crystal	symmetry	method	remark	calculated VBM–CBM gap [eV]	experiment
CaC2-III	C2/m	HSE06	-	3.59	-
wolframite-type ScNbO4	P2/c	G0W0 with spin-orbit coupling	-	5.57	optical gap 4.8 eV (from a fit with excitons, not a Tauc plot, at room temperature, by diffuse reflectance, on a powder)
NaInSi2O6	C2/c	HSE06	-	5.58	-
ZnN2H4Te	P21	HSE06	-	3.34	-
hafnium vanadium oxide (HfV2O6)	C2/m	r²SCANh	-	2.20	-
praseodymium hafnium fluoride (PrHfF7)	P21	HSE06	4f levels left out	9.14	-
BaCdGa4O8	P-31m	r²SCANh	-	3.64	-
Sc3TeI7	P3m1	HSE06	-	2.48	-